Crystal & Symmetry & System & lab value & Theory & Result \\
\hline
α-LiAlO2 & R-3m & (11-20) surface, 8.4 Å film & - & PBE & ionization potential 5.93 eV \\
α-HgI$_{2}$ & - & 2D slab, thickness of 2 layers & - & r²SCAN+D3(BJ) & average nearest-neighbour interatomic distance 2.828 Å; mean spacing of neighbouring layers 6.362 Å \\
cadmium zinc sulfide (CdZn$_{2}$S$_{3}$) & I$\bar{4}$m2 & (100)-oriented surface, 3.9-Å-thick slab & - & RPBE & ionization potential 5.89 eV \\
body-centered cubic W & - & - & band gap = 0 eV (a metal, no gap) & AM05 & calculated energy gap 0.00 eV \\
ordered Sn$_{0.5}$Ge$_{0.5}$Te & R3m & (11$\bar{2}$0)-oriented surface, 8.6-Å-thick slab & - & PBE & E$_{vac}$ − E$_{CBM}$ 3.75 eV \\
tantalum niobium molybdenum arsenide (TaNb$_{2}$MoAs$_{8}$) & Cm & point defect $\mathrm{Al_{As}}$ (next to 3 Nb and 2 Ta), x_Al = 6.25% & - & PBE & DOS within ~0.4 eV of E$_{F}$ 0.308 states/eV per atom \\
zirconium vanadium oxide (Zr$_{3}$VO$_{8}$) & Immm & (001)-oriented surface, 3.4-Å-thick slab & - & PBE & surface energy 1.45 J m⁻² \\
Ti$_{2}$BC & - & thin film exposing the (100) face, approximately 9 Å thick, indexed in the unit cell of the ordered structure & - & PBEsol & work function 3.21 eV \\
intermetallic CuRh$_{3}$ & Pm$\bar{3}$m & - & - & PBEsol & ΔH$_{f}$ 0.12 eV/atom \\
α-quartz GeO$_{2}$ & - & - & band gap = 6.6 eV (hexagonal, quartz type) & PBE0@PBE & calculated direct gap E$_{g}$,dir 6.146 eV \\
rhombohedral LaGaO3 & R-3c & (11-20) surface, 11.2 Å film & - & revPBE+D3(BJ) & ionization potential 6.04 eV \\
rubidium manganese chloride (Rb$_{3}$Mn$_{2}$Cl$_{7}$) & I4/mmm & point defect $\mathrm{V_{Rb}}^{0}$ (12-fold site), 24 atoms per supercell & - & PBE & average outward movement of the atoms coordinating the defect site 0.001 Å; largest displacement of a host atom 0.129 Å \\
intermetallic Ir$_{3}$Rh & I4/mmm & - & - & SevenNet-l3i5 (machine-learned potential) & ΔH$_{f}$ -0.03 eV/atom \\
GaAl$_{3}$B$_{2}$As$_{6}$ & Cm & point defect $\mathrm{Ga_{i}}^{0}$, 36 atoms per supercell & - & PBE & largest displacement of a host atom 1.296 Å \\
MoCo2B4 & - & (001) film, about 12 Å thick & - & PBEsol & DOS within ~0.2 eV of E$_{F}$ 0.405 states/eV per atom \\
intermetallic HfMo & Cmmm & (010)-oriented surface, 14.7-Å-thick slab & - & PBE & DOS within ~0.2 eV of E$_{F}$ 1.067 states/eV per atom \\
Cu & Fm-3m & (110) surface, 8.8 Å film & work function = 4.5 eV (single crystal, (110) face, angle-resolved photoemission) & r²SCAN+rVV10 & work function 4.43 eV \\
iron oxide (Fe$_{2}$O$_{3}$) & R$\bar{3}$c & (10$\bar{1}$1)-oriented surface, 5.8-Å-thick slab & - & vdW-DF-C09 & DOS within ~0.2 eV of E$_{F}$ 0.800 states/eV per atom; spin polarization near the Fermi level -47.64 %; highest spin moment of any atom 2.426 μB \\
cuprite (Cu$_{2}$O) & - & (111)-oriented surface, 9.8-Å-thick slab & bulk Cu2O (Pn-3m): band gap = 2.0 eV (0 K) & LDA & calculated direct gap E$_{g}$,dir 0.615 eV \\
chalcopyrite MgSiN$_{2}$ & - & (110)-oriented surface, 6.5-Å-thick slab & - & PET-OMAD-S (machine-learned potential) & surface energy 2.17 J m⁻² \\
Cr$_{2}$GaC MAX phase & P6$_{3}$/mmc & - & - & MACE-MPA-0 (machine-learned potential) & ΔH$_{f}$ -0.18 eV/atom \\
hafnium titanium niobium nitride (HfTiNbN$_{3}$) & Imm2 & (010)-oriented surface, 6.5-Å-thick slab & - & PBE & calculated energy gap 0.00 eV \\
intermetallic CoNi$_{2}$ & C2/m & - & - & PBEsol & ΔH$_{f}$ 0.00 eV/atom \\
lithium gallium oxide (LiGaO$_{2}$) & Pna2$_{1}$ & - & a = 5.402, b = 6.372, c = 5.007 Å (orthorhombic wurtzite-like, 300 K, Pna21 setting, on the paper's own axes) & r2SCAN & cell length a 5.410 Å; b-axis length 6.355 Å; lattice constant c 5.010 Å \\